crystal & symmetry & system & method & remark & result & experiment \\
\hline
V4AuC2S & P-6m2 & - & optPBE-vdW & - & electronic density of states near the Fermi level (within about 0.4 eV) 0.676 states/eV per atom & - \\
Al2 Ga1 Zr1 & P4/mmm & V_Zr^0 center, 32-site supercell, all Δμ = 0 relative to the elemental phases & GGA-PBEsol & doubtful & formation enthalpy 1.59 eV & - \\
As1 Mn1 Pd1 Pt4 & P4/mmm & Re_Mn center, site fraction 1/4 & GGA-PBEsol & - & ΔE_sub 1.66 eV & - \\
Au2 Ca1 In8 Ir2 Sr3 & Cm & - & PET-OMat-S (machine-learned potential) & - & transverse elastic wave velocity in the polycrystal 1.637 km/s; elastic Debye temperature θ_D 186.3 K & - \\
Ag2 Al1 Cu1 Se4 & I-4 & Se_Ag^0 center (site 1 of 2), cell size N_atoms = 32 & GGA-PBEsol & - & electronic density of states near the Fermi level (within about 0.4 eV) 0.533 states/eV per atom & - \\
Ca1 N4 Sr2 W1 & Pmn2_1 & Ta_W center, site fraction 1/4 & r²SCAN+D3(BJ) & - & ΔE_sub 0.66 eV & - \\
TmMn2Ge2 & I4/mmm & - & LDA+U & - & electronic density of states near the Fermi level (within about 0.2 eV) 1.155 states/eV per atom; spin polarization around the Fermi energy -49.86 %; largest atomic spin magnetic moment 1.865 μ_B & ordered moment = 6.63 μB (polycrystal, for Tm, 2 K, neutron powder diffraction) \\
Mg5 Pd4 Sn1 (110) & P4/mmm & 4.4 Å slab & HSE & - & electronic density of states near the Fermi level (within about 0.2 eV) 0.311 states/eV per atom & - \\
H1 Mg1 N1 (110) & Ama2 & 3.5 Å slab & HSE & - & surface energy σ 0.91 J/m² & - \\
Cl1 Cs3 F2 (11-20) & P-3m1 & 11.0 Å slab & r²SCAN+D4 & - & computed electronic band gap 4.79 eV & - \\
HfTi2O6 & P1 & neutral O vacancy (site 3 of 6), 36-atom cell & r²SCAN & - & largest atomic spin magnetic moment 0.498 μ_B & - \\
B4PAsSb2 & R3m & (11-20) surface, 7.0 Å film & vdW-DF2 & - & computed direct band gap 0.851 eV & - \\